Simulation summary

DFT-PBEsol run on Fe2Pd7 in P-31m finished: density = 11.25 g/cc, nearest-neighbor distance averaged over all atoms = 2.641 angstrom, unit cell dimension a = 4.716 angstrom, lattice parameter c = 6.563 angstrom, ⟨dNN⟩ (Pd site, 12-fold coordination) = 2.717 angstrom
DFT-r2SCAN run on Ag₃Sn₄ in P3̄m1 finished: density = 7.912 g/cc, nearest-neighbor distance averaged over all atoms = 2.859 angstrom, unit cell dimension a = 4.273 angstrom, lattice parameter c = 10.60 angstrom, ⟨dNN⟩ (Ag site, 6-fold coordination) = 2.861 angstrom
DFT-PBEsol run on TaWCo₄Al₂ in P4/mmm finished: density = 10.84 g/cc, nearest-neighbor distance averaged over all atoms = 2.525 angstrom, unit cell dimension a = 4.128 angstrom, lattice parameter c = 5.884 angstrom, ⟨dNN⟩ (W site, 8-fold coordination) = 2.516 angstrom
DFT-PBEsol run on SmMnGe in P4/nmm finished: density = 8.011 g/cc, nearest-neighbor distance averaged over all atoms = 2.635 angstrom, unit cell dimension a = 3.951 angstrom, lattice parameter c = 7.381 angstrom, ⟨dNN⟩ (Mn site, 4-fold coordination) = 2.452 angstrom; vs measured: a = 4.134 Å (powder diffraction)
DFT-PBEsol run on YAlTa₂O₈ in P2 finished: density = 7.335 g/cc, nearest-neighbor distance averaged over all atoms = 1.940 angstrom, unit cell dimension a = 4.790 angstrom, unit cell dimension b = 5.637 angstrom, lattice parameter c = 5.081 angstrom, lattice parameter β (conventional cell) = 91.43 degrees
r2SCAN+D3(BJ) run on AsSb in Fm3̄m finished: density = 6.825 g/cc, nearest-neighbor distance averaged over all atoms = 2.882 angstrom, unit cell dimension a = 5.763 angstrom, shortest Sb nearest-neighbor distance = 2.882 angstrom; vs measured: AsSb (hexagonal, R-3m): density 6 g/cm³ (298 K)
rev-vdW-DF2 run on NbWSe₅ in P2₁/m finished: density = 7.325 g/cc, nearest-neighbor distance averaged over all atoms = 2.534 angstrom, unit cell dimension a = 9.406 angstrom, unit cell dimension b = 3.439 angstrom, lattice parameter c = 10.26 angstrom, lattice parameter β (conventional cell) = 113.4 degrees
DFT-r2SCAN run on Nb₅W₂ in R3̄m finished: density = 11.41 g/cc, nearest-neighbor distance averaged over all atoms = 2.770 angstrom, unit cell dimension a = 4.614 angstrom, lattice parameter c = 19.71 angstrom, ⟨dNN⟩ (W site, 8-fold coordination) = 2.802 angstrom
DFT-r2SCAN run on Nb₃V₃Fe₂ in Fmmm, Fmmm order with 50% unlike pairs finished: density = 7.962 g/cc, nearest-neighbor distance averaged over all atoms = 2.611 angstrom, unit cell dimension a = 6.120 angstrom, unit cell dimension b = 8.464 angstrom, lattice parameter c = 8.748 angstrom
r2SCAN+D3(BJ) run on CuS₂TaO₇ in Cmcm finished: density = 4.943 g/cc, nearest-neighbor distance averaged over all atoms = 1.670 angstrom, unit cell dimension b = 7.209 angstrom, lattice parameter c = 7.090 angstrom, ⟨dNN⟩ (Cu site, 4-fold coordination) = 2.233 angstrom
DFT-r2SCAN run on PdAgZnGa in F4̄3m finished: density = 9.686 g/cc, nearest-neighbor distance averaged over all atoms = 2.689 angstrom, unit cell dimension a = 6.211 angstrom, ⟨dNN⟩ (Ga site, 8-fold coordination) = 2.689 angstrom
DFT-r2SCAN run on Ga₆BAs₇ in R3m finished: density = 5.259 g/cc, nearest-neighbor distance averaged over all atoms = 2.368 angstrom, unit cell dimension a = 3.930 angstrom, lattice parameter c = 67.53 angstrom, ⟨dNN⟩ (Ga site, 4-fold coordination) = 2.430 angstrom
DFT-r2SCAN run on PtAg2CuAl4 in P3m1 finished: density = 7.626 g/cc, nearest-neighbor distance averaged over all atoms = 2.549 angstrom, unit cell dimension a = 4.259 angstrom, lattice parameter c = 8.071 angstrom, ⟨dNN⟩ (Pt site, 11-fold coordination) = 2.715 angstrom
DFT-PBEsol run on AgMnTiTe4 in Imma finished: density = 6.462 g/cc, nearest-neighbor distance averaged over all atoms = 2.692 angstrom, unit cell dimension a = 7.834 angstrom, unit cell dimension b = 8.231 angstrom, lattice parameter c = 11.49 angstrom, ⟨dNN⟩ (Te site, 4-fold coordination) = 2.723 angstrom
DFT-PBEsol run on ZrFeCoIn in F4̄3m finished: density = 9.069 g/cc, nearest-neighbor distance averaged over all atoms = 2.672 angstrom, unit cell dimension a = 6.171 angstrom, ⟨dNN⟩ (Zr site, 8-fold coordination) = 2.672 angstrom
DFT-r2SCAN run on Sc₂GeSe in Pmmm finished: density = 4.840 g/cc, nearest-neighbor distance averaged over all atoms = 2.737 angstrom
DFT-r2SCAN run on ordered Ta₀.₅Nb₀.₅As₀.₅Sb₀.₅ in Cm finished: density = 10.12 g/cc, nearest-neighbor distance averaged over all atoms = 2.659 angstrom, unit cell dimension a = 12.48 angstrom, unit cell dimension b = 3.570 angstrom, lattice parameter c = 7.220 angstrom, lattice parameter β (conventional cell) = 106.2 degrees
r2SCAN+D3(BJ) run on AsS in P-3m1 finished: density = 4.273 g/cc, nearest-neighbor distance averaged over all atoms = 2.514 angstrom, unit cell dimension a = 3.607 angstrom, lattice parameter c = 22.14 angstrom, average first-shell bond length around the As site = 2.558 angstrom; vs measured: AsS (realgar, P21/c): density 3.59 g/cm³ (298 K, X-ray cell volume)
DFT-PBEsol run on Hf₂Pb₂C in R3̄m finished: density = 12.65 g/cc, nearest-neighbor distance averaged over all atoms = 2.639 angstrom, unit cell dimension a = 3.313 angstrom, lattice parameter c = 32.43 angstrom, ⟨dNN⟩ (Pb site, 10-fold coordination) = 3.273 angstrom
DFT-PBEsol run on PuPt₃ in P4/mmm (remark: not the ground state) finished: density = 20.02 g/cc, nearest-neighbor distance averaged over all atoms = 2.893 angstrom, unit cell dimension a = 4.092 angstrom, lattice parameter c = 4.108 angstrom, ⟨dNN⟩ (Pt site, 12-fold coordination) = 2.897 angstrom
DFT-PBEsol run on CePtGa₂ in Cmcm finished: density = 10.68 g/cc, nearest-neighbor distance averaged over all atoms = 2.698 angstrom, unit cell dimension a = 4.472 angstrom, unit cell dimension b = 10.05 angstrom, lattice parameter c = 6.568 angstrom, ⟨dNN⟩ (Ga site, 12-fold coordination) = 3.001 angstrom
DFT-r2SCAN run on ordered Ga₀.₁₂₅Sc₀.₈₇₅N in R3̄m finished: density = 4.597 g/cc, nearest-neighbor distance averaged over all atoms = 2.233 angstrom, unit cell dimension a = 3.172 angstrom, lattice parameter c = 61.73 angstrom, ⟨dNN⟩ (Ga site, 6-fold coordination) = 2.178 angstrom
DFT-r2SCAN run on Ag5SbO4Se in P4/nmm finished: density = 7.011 g/cc, nearest-neighbor distance averaged over all atoms = 2.170 angstrom, unit cell dimension a = 7.240 angstrom, lattice parameter c = 7.265 angstrom, ⟨dNN⟩ (Sb site, 4-fold coordination) = 1.894 angstrom
DFT-HSE06 run on In₄GeO₄ in Cmc2₁ finished: density = 4.936 g/cc, nearest-neighbor distance averaged over all atoms = 2.139 angstrom, unit cell dimension a = 7.062 angstrom, unit cell dimension b = 10.11 angstrom, lattice parameter c = 11.23 angstrom, ⟨dNN⟩ (In site, 3-fold coordination) = 2.110 angstrom
DFT-PBEsol run on LiBSe₂ in I4̄2d finished: density = 4.181 g/cc, nearest-neighbor distance averaged over all atoms = 2.184 angstrom, unit cell dimension a = 5.683 angstrom, lattice parameter c = 8.642 angstrom
rev-vdW-DF2 run on ordered ScAl₀.₅In₀.₅Te₃ in Cm finished: density = 5.463 g/cc, nearest-neighbor distance averaged over all atoms = 2.821 angstrom, unit cell dimension b = 4.083 angstrom, lattice parameter c = 7.392 angstrom, average first-shell bond length around the Te site = 2.941 angstrom
DFT-r2SCAN run on FeAu in Pm3̄m (remark: not the ground state; doubtful) finished: density = 13.70 g/cc
DFT-r2SCAN run on In₃N₂Sb in P31m finished: density = 6.520 g/cc, nearest-neighbor distance averaged over all atoms = 2.287 angstrom, unit cell dimension a = 6.750 angstrom, lattice parameter c = 6.380 angstrom, ⟨dNN⟩ (N site, 4-fold coordination) = 2.262 angstrom
DFT-r2SCAN run on NbRh2Al in Fm-3m finished: density = 9.066 g/cc, nearest-neighbor distance averaged over all atoms = 2.686 angstrom, unit cell dimension a = 6.203 angstrom, ⟨dNN⟩ (Rh site, 8-fold coordination) = 2.686 angstrom
DFT-PBEsol run on Ca₂MgCu₂ in Immm finished: density = 3.462 g/cc, nearest-neighbor distance averaged over all atoms = 2.752 angstrom, unit cell dimension a = 4.267 angstrom, unit cell dimension b = 5.948 angstrom, lattice parameter c = 8.750 angstrom, ⟨dNN⟩ (Cu site, 3-fold coordination) = 2.658 angstrom
DFT-r2SCAN run on Ge₂Si in I4/mmm, started as MoSi2 type finished: density = 5.072 g/cc, nearest-neighbor distance averaged over all atoms = 2.686 angstrom, unit cell dimension a = 3.232 angstrom, lattice parameter c = 10.86 angstrom, shortest Si nearest-neighbor distance = 2.686 angstrom
DFT-r2SCAN run on Ca2ReO4 in I4/mmm finished: density = 6.063 g/cc, nearest-neighbor distance averaged over all atoms = 2.049 angstrom, unit cell dimension a = 3.839 angstrom, lattice parameter c = 12.28 angstrom, ⟨dNN⟩ (Re site, 6-fold coordination) = 1.975 angstrom